{"compound": "hexagonal CoRh(11-20) surface", "space_group": "P-6m2, hexagonal", "system": "3.9 Å thick film", "method": "GGA-PBEsol", "average nearest-neighbor distance ⟨dNN⟩ [Å]": 2.376, "slab thickness between the outermost nuclei [Å]": 2.549, "minimum distance between any two atoms [Å]": 2.210}
{"compound": "monoclinic HfO4Zr(010) surface", "space_group": "Pc, monoclinic", "system": "15.2 Å thick film", "method": "GGA-PBEsol", "ionization potential (IP) [eV]": 6.88}
{"compound": "rhombohedral PdRuSi4", "space_group": "R-3m, rhombohedral", "system": "neutral Ru-site vacancy, 24-atom supercell", "method": "GGA-PBE", "remark": "doubtful", "average DOS within approximately ±0.4 eV of the Fermi level [states/eV per atom]": 0.370}
{"compound": "monoclinic BiInSe3", "space_group": "P21/m, monoclinic", "system": "sheet, layer count 2", "method": "PBEsol+D3", "EA [eV]": 5.14}
{"compound": "trigonal MgO2Zn(11-20) surface", "space_group": "P3m1, trigonal", "system": "6.5 Å thick film", "method": "revPBE", "calculated smallest direct gap [eV]": 2.319, "lab value": "MgO2Zn (alloy, P63mc): band gap = 4.5 eV (film)"}
{"compound": "hexagonal S2Se2TaW", "space_group": "P-6m2, hexagonal", "system": "Sb at the Se position, on 1 of 8 sublattice sites", "method": "r2SCAN+D3(BJ)", "remark": "doubtful", "average DOS within approximately ±0.4 eV of the Fermi level [states/eV per atom]": 0.447}
{"compound": "triclinic Ge3HfO16Si4", "space_group": "P1, triclinic", "method": "GGA-PBE", "remark": "doubtful", "directional harmonic mean hole mass ⟨1/mh*⟩⁻¹ [m0]": 5.631}
{"compound": "tetragonal InN4Sc2Y(100) surface", "space_group": "I-4m2, tetragonal", "system": "9.3 Å thick film", "method": "GGA-PBEsol", "surface energy per unit area [J/m^2]": 1.04}